Calculations on Ba3MgO4 (R-3c, rhombohedral) with r²SCAN yield an average volume per atom of 18.9 A^3/atom. With r2SCAN+rVV10, we obtain for Mg2SnS4 (Fd-3m) an average volume per atom of 21.0 A^3/atom. Calculations on Li2H3IO6 (Cm, monoclinic) with r2SCAN+D4 yield an average volume per atom of 9.1 A^3/atom. With HSE, we obtain for double perovskite Ca2GaTaO6 an average volume per atom of 11.5 A^3/atom. With r2SCAN+rVV10, we obtain for LiBSe2 (I-42d, tetragonal) an average volume per atom of 17.6 A^3/atom. With r²SCAN, we obtain for Y5Si4 (Pnma, orthorhombic) an average volume per atom of 23.4 A^3/atom. With r2SCAN+rVV10, we obtain for TiO2 (Pm-3m) an average volume per atom of 13.5 A^3/atom. In experiments on TiO2 (P42/mnm), the volume is 10.39 Å³/atom (300 K, diffraction). With r²SCAN, we obtain for SmEr3S6 (P21/m, monoclinic) an average volume per atom of 22.9 A^3/atom. Calculations on Ba5As3O (I4/mcm, tetragonal) with r2SCAN+rVV10 yield an average volume per atom of 32.2 A^3/atom. With r²SCAN, we obtain for Ba2InNbO6 (barium indium niobate) (Fm-3m, cubic) an average volume per atom of 14.3 A^3/atom. With GGA-PBEsol, we obtain for Ba2NdAg2 (P4/mbm, tetragonal) an average volume per atom of 33.0 A^3/atom. With r2SCAN+rVV10, we obtain for cotunnite-type tin(II) chloride an average volume per atom of 26.2 A^3/atom. Measurements on it find a volume of 26.49 Å³/atom (diffraction). With r²SCAN, we obtain for Hf3O5(TeO3) (P-3) an average volume per atom of 13.5 A^3/atom. With r2SCAN+rVV10, we obtain for Y3GeTe2 (Immm, orthorhombic) an average volume per atom of 28.0 A^3/atom. With r²SCAN, we obtain for Ca6Sc15Th2HfO32 (Pm, monoclinic) an average volume per atom of 12.0 A^3/atom. Calculations on full-Heusler Fe2TiSi with GGA-PBEsol yield an average volume per atom of 11.1 A^3/atom. Calculations on GeW2TeSe4 (P3, trigonal) with r²SCAN yield an average volume per atom of 25.9 A^3/atom. With r²SCAN, we obtain for CeTh6HfO16 (C2) (no spin) an average volume per atom of 14.1 A^3/atom. Calculations on Na3Ga3SiSe8 (P4/nbm, tetragonal) with r2SCAN+rVV10 yield an average volume per atom of 24.2 A^3/atom. Calculations on V2O5·3H2O (C2) with r2SCAN+rVV10 yield an average volume per atom of 10.8 A^3/atom. Calculations on CaSi4O9 (P321, trigonal) with r²SCAN yield an average volume per atom of 10.9 A^3/atom. With r²SCAN, we obtain for LaAg7Al5 (Imm2, orthorhombic) an average volume per atom of 18.0 A^3/atom. Calculations on GeTa2O6 (C2/c) with r2SCANh yield an average volume per atom of 12.5 A^3/atom. With r²SCAN, we obtain for Li2Pd2Zn (I4/mmm) an average volume per atom of 14.2 A^3/atom. Calculations on BaNb2O6 (barium metaniobate) (Fddd, orthorhombic) with HSE yield an average volume per atom of 15.2 A^3/atom. When BaNb2O6 (P21/c) is measured, the volume is 13.86 Å³/atom (diffraction). Calculations on Sc8InSe6S6 (C2/m) with r²SCAN yield an average volume per atom of 22.3 A^3/atom. Calculations on Sc3Hf3Hg2PbB8N (P3m1) with r²SCAN yield an average volume per atom of 13.2 A^3/atom. With r²SCAN, we obtain for Fe8AuB8 (Pmmn, orthorhombic) an average volume per atom of 8.6 A^3/atom. Calculations on GaCrO3 (C2/c) with r2SCAN+U yield an average volume per atom of 10.5 A^3/atom. Calculations on Ta2Se (C2/m) with r²SCAN yield an average volume per atom of 20.6 A^3/atom. Experimentally, Ta2Se (P4/nmm) has a volume of 18.67 Å³/atom (diffraction). With HSEsol, we obtain for MgMoN2 (P63/mmc, hexagonal) an average volume per atom of 9.3 A^3/atom. When it is measured, the volume is 9.68 Å³/atom (298 K, diffraction). Calculations on LiNi2TiSi2O8 (Pc, monoclinic) with r2SCAN+U yield an average volume per atom of 10.2 A^3/atom.